| formula | symmetry | system | theory | remark | result | experiment |
|---|---|---|---|---|---|---|
| monoclinic Sc8AlInN10 | P2/m | - | PET-OMAD-S (machine-learned potential) | - | aggregate shear-wave velocity VS 5.407 km/s; Debye characteristic temperature from elastic data 799.6 K | - |
| trigonal CoNiAs2 | P-3m1 | (11-20) surface plane, 7.2 Å film | SevenNet-l3i5 (machine-learned potential) | - | surface energy γ 0.98 J/m^2 | - |
| cubic AlAg3 | Pm-3m | - | r2SCAN | doubtful: it includes the strain energy of another functional's geometry | enthalpy of mixing ΔH_mix with respect to pure Fm-3m aluminum and Fm-3m silver -22.19 meV per atom | - |
| Ga2PAs | P3m1 | - | HSE06@PBE | - | theoretical largest gap near EF 1.433 eV; theoretical occupied-unoccupied gap 1.433 eV | Ga2PAs (alloy, F-43m): band gap = 2.0 eV (300 K) |